When VTiNb₂S₈ (space group Cm) ((001)-plane biaxial strain: +2%) is calculated with PBEsol, the length of lattice vector a is 14.58 angstrom, the b is 4.895 angstrom, the lattice parameter c is 7.567 angstrom, the ρ_calc is 3.519 g/cc, the mean distance to the closest neighbouring atom is 2.325 angstrom and the minimum first-shell distance around Ti is 2.263 angstrom.
When MoMg₂N₂F (space group P6̄m2) is calculated with PET-MAD-S 1.6 (machine-learned potential), the Voigt–Reuss–Hill shear modulus is 60.77 GPa, the Hill-averaged Young's modulus is 162.4 GPa, the stiffness matrix element C11 is 297.0 GPa, the stiffness matrix element C12 is 78.94 GPa, the stiffness matrix element C13 is 86.38 GPa and the stiffness matrix element C33 is 405.4 GPa.
We ran PBE on SnCdNa₂O₄ (space group P6̄m2) and found that its mean atomic volume is 15.0 A^3/atom.
We ran PBEsol on magnesium monoxide ((111)-plane biaxial strain: +1.5%) and found that its mean atomic volume is 9.6 A^3/atom. Measurements on unstrained MgO (Fm-3m) find a volume of 9.44 Å³/atom (diffraction).